DFT results

1. ordered PdNiSi0.5Ge1.5 (space group Pm): r²SCAN average DOS within approximately ±0.2 eV of the Fermi level 0.284 states/eV per atom
2. CaCd2V2O7 (calcium cadmium vanadium oxide) (space group Cmc2_1): PBE+U largest local magnetic moment (spin contribution) 1.010 Bohr magnetons
3. MgSn5O6 (magnesium tin oxide) (space group P4mm), under biaxial strain of -0.8% in the (001) plane: PBE+D3(BJ) CBM effective mass 0.35 mₑ
4. Mo2CoS4 (molybdenum cobalt sulfide) (space group C2/m), under biaxial strain of -1% in the (010) plane: GFN1-xTB (tight binding) average DOS within approximately ±0.2 eV of the Fermi level 0.745 states/eV per atom, energy relative to the unstrained structure 2.192 meV/atom, mean biaxial stress (tension positive) -2.161 GPa
5. Cr2Fe3O8 (space group Cmce): PBE+U enthalpy of formation -1.7 eV/atom
6. Fe-Co-Ni compound Fe2Co3Ni3 (space group P4mm): EAM (force field) V/N 11 Å³/atom
7. ordered Sn0.125Ge0.75Si0.125 (space group R3m), under biaxial strain of +1% in the (11-20) plane: WC average DOS within approximately ±0.2 eV of the Fermi level 0.036 states/eV per atom, energy relative to the unstrained structure 2.204 meV/atom, mean biaxial stress (tension positive) 1.341 GPa
8. TiNbGe2Si2 (space group C2), uniaxially strained by +1% along [100], zero transverse strain: PET-MAD-S 1.6 (machine-learned potential) energy relative to the unstrained structure 1.193 meV/atom, uniaxial stress σ (positive in tension) 2.510 GPa
9. ZrSnS3Se (space group P3m1): r2SCAN+D3(BJ) V/N 24 Å³/atom
10. ordered Ga0.5Al0.5N (space group P3m1), under biaxial strain of -0.8% in the (11-20) plane: PBE lowest zone-center optical phonon frequency (negative if imaginary) 115.5 cm⁻¹, orientationally averaged electronic relative permittivity εr,∞ 5.159, long-wavelength index of refraction (isotropic average) 2.271 [observed: Ga0.5Al0.5N (alloy, P63mc): electronic permittivity 4.4 (film, in the basal plane, infrared ellipsometry)]
11. trigonal Se: LAK V/N 31 Å³/atom [observed: volume 26.10 Å³/atom (diffraction)]
12. ordered Mg0.5Hg0.5Se (space group Pm), under biaxial strain of +1% in the (001) plane: HSE06@PBE calculated band gap Eg 1.3 eV
13. V3Cr3B (vanadium chromium boride) (space group Fd-3m): PBE unit-cell parameter a 11.04 Å
14. ordered Mg0.5Zn0.5S (space group Cm), (001) biaxial strain, ε∥ = +2.4%, ε⊥ = 0: PBE energy relative to the unstrained structure 10.50 meV/atom, mean biaxial stress (tension positive) 3.161 GPa
15. fluorite-type CoSi2 (space group Fm-3m): PBE (remark: doubtful: it includes the strain energy of another functional's geometry) enthalpy of formation -0.4 eV/atom [observed: formation enthalpy -102.9 kJ/mol]
16. Pb2Sn4S3Se3 (space group Pm), -1.5% uniaxial strain along [001], other dimensions held: PBE average nearest-neighbor distance 2.904 Å, min. S–1NN distance 2.842 Å, largest S–ligand distance in the first coordination shell 3.129 Å
17. ordered ZnZr0.5Ti0.5O3 (space group R-3), ordered R-3 structure with 100% unlike-atom pairs: LAK (remark: doubtful: it includes the strain energy of another functional's geometry) enthalpy of formation -2.8 eV/atom
18. PbPS3, 2D sheet, strained +1% along both in-plane axes: HSE06 calculated band gap Eg 2.8 eV
19. TaSnS2Se2 (space group P-6m2): PBE+D3(BJ) V/N 22 Å³/atom
20. ordered PtS0.25SeTe0.75 (space group P3m1), under biaxial strain of -1.5% in the (0001) plane: PBE+D3(BJ) V/N 21 Å³/atom
21. ordered TiNbSi1.25Ge0.75 (space group Pm): PBE average DOS within approximately ±0.4 eV of the Fermi level 0.547 states/eV per atom
22. CuAu-ordered GaP0.5As0.5: GFN1-xTB (tight binding) (remark: without LO-TO splitting) ω_max(Γ) 294 cm⁻¹
23. ordered GaP0.25As0.5Sb0.25 (space group R3m): GFN1-xTB (tight binding) (remark: without LO-TO splitting) ω_max(Γ) 324 cm⁻¹
24. Al5GaN6 (aluminum gallium nitride) (space group P31m), under uniaxial strain of -1.5% in the [0001] direction: HSE06@PBE calculated lowest direct bandgap 5.122 eV